First-principles data

At the DFT (PBE) level, Ag₅Eu in P6/mmm (ε_biax = +0.5% in the (0001) plane) shows a lattice parameter along the a axis of 5.699 Å, a lattice parameter c of 4.675 Å, a density ρ of 8.729 g/cm³, an average distance from each atom to its closest neighbor of 2.926 Å, a distance from europium to the closest atom in its first coordination shell of 3.291 Å and a longest Eu bond length in the first coordination shell of 3.686 Å. As measured, unstrained Ag5Eu (P6/mmm) has a = 5.62, c = 4.644 Å (diffraction).
At the DFT (PBE) level, Al₂CoCu₂ in R3m (ε_biax = +2% in the (0001) plane) shows a lattice parameter along the a axis of 2.768 Å, a lattice parameter c of 30.55 Å, a density ρ of 5.898 g/cm³, an average distance from each atom to its closest neighbor of 2.508 Å, a distance from cobalt to the closest atom in its first coordination shell of 2.437 Å and a longest Co bond length in the first coordination shell of 2.768 Å.
At the r2SCAN meta-GGA level, Sc2AlN3 in Immm (-0.5% biaxial strain in the (001) plane) shows a longest Sc bond length in the first coordination shell of 2.246 Å and a lattice strain Δd/d_0 of the (001) planes of 0.215 %.
At the PET-OMat-S (machine-learned potential) level, Ga2NP in P3m1 shows a V/N of 16.1 Å^3/atom.
According to vdW-DF-cx, La₃N₃O₄Si₂ in Immm (ε_biax = +0.75% in the (001) plane) has a hole effective mass m_h* harmonically averaged over directions of 1.693 m_e, a strain-induced change in total energy of 1.179 meV atom⁻¹ and a mean in-plane stress σ_∥ (positive = tensile) of 2.085 GPa.
According to DFT (PBEsol), Bi₂KLiO₆ in R32 (lattice fixed to that of KLiNb₂O₆) has an average distance from each atom to its closest neighbor of 2.021 Å and an average Bi-site bond length (6 nearest neighbors) of 2.050 Å.
According to WC, MgCdTe2 in P3m1 (-1.5% biaxial strain in the (0001) plane) has a hole effective mass m_h* harmonically averaged over directions of 0.278 m_e.
At the DFT (PBEsol) level, LiMgMn₃O₈Zn in R3m (ε_biax = -1.5% in the (0001) plane) shows an average DOS within approximately ±0.4 eV of the Fermi level of 0.213 states/eV per atom, an electron spin polarization in an energy window around E_F of -88.57 %, a highest spin moment of any atom of 2.182 Bohr magnetons, a strain-induced change in total energy of 4.903 meV atom⁻¹ and a mean in-plane stress σ_∥ (positive = tensile) of -5.043 GPa.
According to MACE-MPA-0 (machine-learned potential), Cu₂Ir in I4/mmm has a Voigt–Reuss–Hill shear modulus of 52.32 GPa, a Hill-averaged Young's modulus of 142.6 GPa, an elastic stiffness c11 of 262.5 GPa, an elastic stiffness c12 of 123.5 GPa, an elastic stiffness c13 of 152.1 GPa and an elastic stiffness c33 of 190.1 GPa.
At the SevenNet-0 (machine-learned potential) level, FeIP in Pmn2₁ shows a formation energy per atom of -0.11 eV per atom.
According to PBE+D3(BJ), cubic perovskite cesium tin bromide (uniaxial [110] strain of -2%) has an electron effective mass m* of 0.10 m_e.
At the DFT (PBEsol) level, Sn2Si2CGe3 in R3m (-3% biaxial strain in the (0001) plane, other dimensions held) shows an average distance from each atom to its closest neighbor of 2.262 Å, a distance from germanium to the closest atom in its first coordination shell of 2.340 Å and a longest Ge bond length in the first coordination shell of 2.595 Å.
At the r2SCAN meta-GGA level, ordered K₁.₅Li₀.₅O in Pn3̄m shows a V/N of 19.2 Å^3/atom.
At the PBE0@PBE level, antifluorite Li2S in Fm-3m (+3.6% biaxial strain in the (110) plane) shows a theoretical lowest direct band-gap energy E_dir of 5.498 eV.
At the PET-OMat-S (machine-learned potential) level, HfO₈TiZr₂ in C222 (uniaxial [001] strain of +1.6%) shows a strain-induced change in total energy of 1.466 meV atom⁻¹ and a σ (uniaxial, tension positive) of 2.095 GPa.
At the DFT (PBEsol) level, a sheet of TaSnSe4 (+2.4% biaxial strain in its plane) shows an E_vac − E_F of 5.35 eV.